Computed values

In the lab, unstrained SiO2 (P3121) shows a volume of 12.62 Å³/atom (diffraction). When SiO2 [Ia-3d] (-1.5% biaxial strain in the (111) plane) is calculated with BKS (force field), the volume per atom is 17.4 Å³/atom.

When Sn2Cu3Pd4 [C2/m] ((100) biaxial strain, ε = +2%) is calculated with PBEsol, the volume per atom is 15.0 Å³/atom.

When Li6W [Fm-3m] is calculated with optB88-vdW (remark: doubtful: a missing or small moment may come from starting with too little spin, or none), the volume per atom is 18.7 Å³/atom.

We ran HSE06 on ZnCdMgSe2S [P1] (P1 chemical order, 56% hetero-pairs) and found that its volume per atom is 24.8 Å³/atom.

When magnesium zirconate [P4mm] is calculated with vdW-DF2, the volume per atom is 15.4 Å³/atom.

We ran MACE-MPA-0 (machine-learned potential) on CoV5Si2 [P-4m2] (under uniaxial strain of +3.6% in the [110] direction) and found that its volume per atom is 12.5 Å³/atom.

We ran OFR2 on K2PdSe2 [Cmc21] and found that its volume per atom is 27.1 Å³/atom.

We ran r2SCAN on Zn3PbS4 [R3m] and found that its volume per atom is 22.6 Å³/atom.